S (Cc)
functional: HSE06 hybrid DFT
computed band gap: 2.91 eV
measured: S (Fddd): band gap 2.65 eV (direct)

MnCr2Se2S2 (#216)
functional: HSE06 hybrid DFT
computed band gap: 1.50 eV

Cu2CoTi3(PO4)6 (#1)
functional: HSE06 hybrid DFT
computed band gap: 0.71 eV

Rb3LaU2Se6 (#12)
functional: HSE06 hybrid DFT
computed band gap: 1.05 eV

MgHf4Te8 (R-3m)
functional: HSE06 hybrid DFT
computed band gap: 0.00 eV

Cd2ZnSe3 (Imm2)
functional: GW (G₀W₀@r2SCAN)
computed band gap: 1.91 eV
measured: Cd2ZnSe3 (alloy, P63mc): band gap 1.99 eV (295 K, photoluminescence)

C24H38Cu4I6N4O4 (#2)
functional: HSE06 hybrid DFT
computed band gap: 2.70 eV

Ca4Cu2Ag5 (#10)
functional: r2SCAN meta-GGA
computed band gap: 0.00 eV

Zr3NiRhPtAl3 (P-6)
functional: r2SCAN meta-GGA
computed band gap: 0.00 eV

Ce2VCdAs2O2 (#115)
functional: HSE06 hybrid DFT
computed band gap: 0.00 eV

K4MgNp3O12 (#229)
functional: HSE06 hybrid DFT
computed band gap: 3.67 eV

Ni2Si (dinickel silicide) (#189)
functional: HSE06 hybrid DFT
computed band gap: 0.00 eV
measured: Ni2Si (Pnma): band gap 0 eV (metallic, no gap)

Hg3SnTe2F6 (C2/m)
functional: HSE06 hybrid DFT
computed band gap: 3.16 eV

SrY5Mg6 (#71)
functional: r2SCAN meta-GGA
computed band gap: 0.00 eV

SrInGe (#194)
functional: r2SCAN meta-GGA
computed band gap: 0.00 eV

Ag12Zn3Al (#123)
functional: r2SCAN meta-GGA
computed band gap: 0.00 eV